Calculated properties

| Crystal | Symmetry | Case | Theory | Result | experimental value |
|---|---|---|---|---|---|
| Ta3Nb2VN6 (tantalum niobium vanadium nitride) | Pm | (100) biaxial strain, ε = -1% | GGA-PBE | lattice constant a 5.846 Å; lattice constant b 2.903 Å; lattice constant c 7.558 Å; density 11.43 g/cm³; mean distance to the nearest neighbour 2.172 Å; shortest distance from Nb to its first shell of neighbours 2.177 Å | - |
| La3Ti2N3O4 | I-4m2 | - | r²SCAN | lattice constant a 3.929 Å; lattice constant c 20.71 Å; density 6.425 g/cm³; mean distance to the nearest neighbour 2.147 Å | - |
| HCrO2 | Cmcm | - | r²SCAN | lattice constant a 2.995 Å; lattice constant b 11.53 Å; lattice constant c 3.898 Å; density 4.194 g/cm³; mean distance to the nearest neighbour 1.596 Å; shortest distance from Cr to another atom 1.982 Å | HCrO2 (bracewellite, Pnma): density 4.286 g/cm³ (calculated from X-ray cell) |
| Ga2AlN3 (gallium aluminum nitride) | Cm | (100) biaxial strain, ε = +1.5% | GGA-PBEsol | lattice constant a 11.52 Å; lattice constant b 3.205 Å; lattice constant c 7.606 Å; density 5.118 g/cm³; mean distance to the nearest neighbour 1.926 Å; shortest distance from Ga to its first shell of neighbours 1.943 Å | - |
| ThCr2Si2-type BaPd2As2 | - | (001) biaxial strain, ε = +2.4% | GGA-PBEsol | lattice constant a 4.561 Å; lattice constant c 10.18 Å; density 7.846 g/cm³; mean distance to the nearest neighbour 2.745 Å; shortest distance from As to its first shell of neighbours 2.578 Å; strain normal to the (001) plane -2.679 % | unstrained BaPd2As2 (ThCr2Si2-type tetragonal, I4/mmm): a = 4.489, c = 10.322 Å (single crystal, 300 K, powder X-ray diffraction) |
| CoAg2Cu | Ama2 | -1% uniaxial strain along [010] | GGA-PBEsol | lattice constant a 4.333 Å; lattice constant b 9.454 Å; lattice constant c 5.431 Å; density 10.10 g/cm³; mean distance to the nearest neighbour 2.563 Å; shortest distance from Cu to its first shell of neighbours 2.486 Å | - |
| Zr3Al3C5 (zirconium aluminum carbide) | P6_3/mmc | at 3 gigapascals | r²SCAN | lattice constant a 3.333 Å; lattice constant c 27.48 Å; density 5.208 g/cm³; mean distance to the nearest neighbour 2.133 Å; shortest distance from Zr to its first shell of neighbours 2.295 Å; longest distance from Zr to its first shell of neighbours 2.481 Å | Zr3Al3C5 (P63/mmc) at ambient pressure: a = 3.347, c = 27.642 Å (powder, X-ray diffraction), density 5.02 g/cm³ (ceramic) |
| gallium dichloride | Pnna | (001) biaxial strain, ε = -1.5% | GGA-PBEsol | lattice constant a 6.974 Å; lattice constant b 9.320 Å; lattice constant c 9.593 Å; density 2.996 g/cm³; mean distance to the nearest neighbour 2.329 Å; shortest distance from Cl to its first shell of neighbours 2.186 Å | GaCl2 (Pnna): a = 7.223, b = 9.721, c = 9.542 Å (diffraction, on the paper's own axes); unstrained GaCl2 (orthorhombic, Pnna): density 2.74 g/cm³ (298 K) |
| magnesium metasilicate | Pbcn | - | DFT-LDA | lattice constant a 9.209 Å; lattice constant b 8.620 Å; lattice constant c 5.281 Å; density 3.181 g/cm³; mean distance to the nearest neighbour 1.692 Å; shortest distance from Mg to its first shell of neighbours 1.982 Å | a = 9.349, b = 8.929, c = 5.361 Å (diffraction, on the paper's own axes), density 3.1 g/cm³ (protoenstatite, theoretical (X-ray) density) |
| GaAlCO | P3m1 | +2.4% uniaxial strain parallel to [0001] | GGA-PBEsol | lattice constant a 3.265 Å; lattice constant c 5.146 Å; density 4.360 g/cm³; mean distance to the nearest neighbour 1.938 Å; shortest distance from C to its first shell of neighbours 1.924 Å; longest distance from C to its first shell of neighbours 1.943 Å | - |
| Li3Ni3MnO8 (lithium nickel manganese oxide) | C2/m | - | PBE+U | lattice constant a 10.19 Å; lattice constant b 5.700 Å; lattice constant c 5.831 Å; β of the conventional cell 124.6 ° | - |
| Sn2GeSi | R3m | at 1 gigapascals | GGA-PBEsol | lattice constant a 4.255 Å; lattice constant c 20.82 Å; density 5.160 g/cm³; mean distance to the nearest neighbour 2.497 Å; shortest distance from Si to its first shell of neighbours 2.387 Å; longest distance from Si to its first shell of neighbours 2.597 Å | - |
| ZrHf3Si4 | Pm | +2.4% biaxial strain in the (001) plane | GGA-PBE | lattice constant a 5.396 Å; lattice constant b 3.890 Å; lattice constant c 6.807 Å; density 8.588 g/cm³; mean distance to the nearest neighbour 2.633 Å; shortest distance from Zr to its first shell of neighbours 2.742 Å | - |
| MgCu2 | Fd-3m | - | GGA-PBEsol | lattice constant a 6.942 Å; density 6.013 g/cm³; mean distance to the nearest neighbour 2.595 Å | a = 7.05 Å (cubic Laves, MgCu2 type), density 5.7924 g/cm³ (single crystal, 200 K) |
| NaSb (sodium antimonide) | P4/mmm | - | GGA-PBEsol | lattice constant a 3.237 Å; lattice constant c 4.810 Å; density 4.770 g/cm³; mean distance to the nearest neighbour 3.237 Å | NaSb (monoclinic, P21/c): density 4.03 g/cm³ (calculated from crystal structure) |
| PbHgSSe | Pmm2 | - | GGA-PBEsol | lattice constant a 4.246 Å; lattice constant b 5.654 Å; lattice constant c 4.211 Å; density 8.523 g/cm³; mean distance to the nearest neighbour 2.737 Å; shortest distance from Pb to its first shell of neighbours 2.827 Å | - |
| Bi2FeAlO6 (bismuth iron aluminum oxide) | R-3 | (0001) biaxial strain, ε = -2% | GGA-PBE | lattice constant a 5.469 Å; lattice constant c 13.44 Å; density 8.538 g/cm³; mean distance to the nearest neighbour 2.018 Å; shortest distance from O to its first shell of neighbours 1.917 Å; longest distance from O to its first shell of neighbours 2.033 Å | - |
| La4YLuO9 (lanthanum yttrium lutetium oxide) | Cm | - | GGA-PBEsol | lattice constant a 13.50 Å; lattice constant b 3.845 Å; lattice constant c 8.890 Å; density 7.130 g/cm³; mean distance to the nearest neighbour 2.296 Å; β of the conventional cell 103.4 ° | - |
| tantalum pentoxide | Pmmn | (100) biaxial strain, ε = -1.5% | GGA-PBE | lattice constant a 3.909 Å; lattice constant b 12.91 Å; lattice constant c 3.850 Å; density 7.553 g/cm³; mean distance to the nearest neighbour 1.938 Å; shortest distance from Ta to its first shell of neighbours 1.899 Å | unstrained Ta2O5 (α (tetragonal)): density 8.37 g/cm³ (296 K) |
| In2Ga2AlSb5 (indium gallium aluminum antimonide) | Imm2 | - | GGA-PBE | lattice constant a 4.523 Å; lattice constant b 22.56 Å; lattice constant c 6.376 Å; density 5.129 g/cm³; mean distance to the nearest neighbour 2.729 Å; shortest distance from Al to its first shell of neighbours 2.703 Å | - |
| InGa5N6 (indium gallium nitride) | P3m1 | - | r²SCAN | lattice constant a 3.244 Å; lattice constant c 15.94 Å; density 6.260 g/cm³; mean distance to the nearest neighbour 1.961 Å | - |
| intermetallic TiMo | Cmmm | +0.5% uniaxial strain parallel to [010] | GGA-PBE | lattice constant a 3.170 Å; lattice constant b 4.690 Å; lattice constant c 4.296 Å; density 7.479 g/cm³; mean distance to the nearest neighbour 2.669 Å; shortest distance from Ti to its first shell of neighbours 2.669 Å | - |
| NbFeP (niobium iron phosphide) | Pnma | - | GGA-PBE | lattice constant a 6.155 Å; lattice constant b 3.598 Å; lattice constant c 6.966 Å | - |
| GaAlSb2 (gallium aluminum antimonide) | R3m | (0001) biaxial strain, ε = +0.5% | GGA-PBE | lattice constant a 4.424 Å; lattice constant c 21.50 Å; density 4.652 g/cm³; mean distance to the nearest neighbour 2.698 Å; shortest distance from Ga to its first shell of neighbours 2.695 Å; longest distance from Ga to its first shell of neighbours 2.704 Å | - |
| BaAl2ZrO6 (barium aluminum zirconium oxide) | R32 | at 6 gigapascals | GGA-PBEsol | lattice constant a 5.284 Å; lattice constant c 12.91 Å; density 6.041 g/cm³; mean distance to the nearest neighbour 1.972 Å; shortest distance from Ba to its first shell of neighbours 2.463 Å; longest distance from Ba to its first shell of neighbours 2.822 Å | - |
| InTaP2O | C2/m | at 12 gigapascals | GGA-PBEsol | lattice constant a 7.580 Å; lattice constant b 9.474 Å; lattice constant c 6.067 Å; density 7.298 g/cm³; mean distance to the nearest neighbour 2.251 Å; mean distance from the P site to its first shell of neighbours 2.496 Å | - |
| ScBiMn2O6 (scandium bismuth manganese oxide) | R3 | - | PBE+U | lattice constant a 5.419 Å; lattice constant c 14.36 Å | - |
| PrCo2Sn9 | P6/mmm | - | GGA-PBE | lattice constant a 9.173 Å; lattice constant c 4.105 Å | - |
| Ti2Sn2S7Se | P3m1 | -0.8% uniaxial strain parallel to [1-100] | PBE+D3(BJ) | lattice constant a 3.520 Å; lattice constant c 23.21 Å; density 4.222 g/cm³; mean distance to the nearest neighbour 2.498 Å; shortest distance from Ti to its first shell of neighbours 2.414 Å; longest distance from Ti to its first shell of neighbours 2.593 Å | - |
| MoReS4 (molybdenum rhenium sulfide) | - | free-standing 2D crystal | DFT-LDA | lattice constant a 3.061 Å; lattice constant b 5.411 Å; mean distance to the nearest neighbour 2.366 Å; height between the outermost atoms 3.289 Å; shortest distance from Re to its first shell of neighbours 2.350 Å; longest distance from Re to its first shell of neighbours 2.381 Å | - |
| As2Sb2SeTe5 | Pm | (001) biaxial strain, ε = -1% | PBE+D3(BJ) | lattice constant a 7.051 Å; lattice constant b 4.077 Å; lattice constant c 10.06 Å; density 6.549 g/cm³; mean distance to the nearest neighbour 2.848 Å; shortest distance from As to its first shell of neighbours 2.602 Å | - |
| HgZnS2 | P3m1 | +1% biaxial strain in the (11-20) plane | r²SCAN | lattice constant a 3.993 Å; lattice constant c 33.53 Å; density 5.985 g/cm³; mean distance to the nearest neighbour 2.416 Å; shortest distance from Hg to its first shell of neighbours 2.522 Å; longest distance from Hg to its first shell of neighbours 2.555 Å | - |